{"formula": "BaCuB2O5", "sg": "C2, No. 5", "xc": "PBE0", "electronic contribution to the dielectric constant": 2.90}
{"formula": "ScCo2", "sg": "Fd-3m, No. 227", "experimental value": "formation enthalpy = -97.5 kJ/mol (give or take 0.022, by direct synthesis calorimetry)", "xc": "DFT-r2SCAN", "heat of formation [eV per atom]": -0.28}
{"formula": "antifluorite lithium selenide", "experimental value": "a = 6.017 Å (antifluorite)", "xc": "vdW-DF-cx", "lattice parameter along the a axis [angstrom]": 6.002}
{"formula": "InF3 (indium(III) fluoride)", "sg": "R-3c, No. 167", "experimental value": "formation enthalpy = -1189 kJ/mol, or -3.081 eV/atom", "xc": "BEEF-vdW", "heat of formation [eV per atom]": -2.62}
{"formula": "La2MgTiO6 (lanthanum magnesium titanate)", "sg": "P2_1/c, No. 14", "case": "based on the r2SCAN crystal structure", "xc": "DFT-HSE06", "calculated direct band gap [eV]": 4.94}
{"formula": "laurite (ruthenium disulphide)", "experimental value": "a = 5.57 Å (C2 (pyrite type))", "xc": "r2SCAN0", "lattice parameter along the a axis [angstrom]": 5.600}
{"formula": "cubic Laves phase GdAl2", "experimental value": "bulk modulus = 80 GPa", "xc": "r2SCAN0", "bulk elastic modulus [GPa]": 83}
{"formula": "calcite-type zinc carbonate", "experimental value": "a = 4.653 Å (smithsonite)", "xc": "PBE+D3", "lattice parameter along the a axis [angstrom]": 4.694, "length of lattice vector c [angstrom]": 15.060}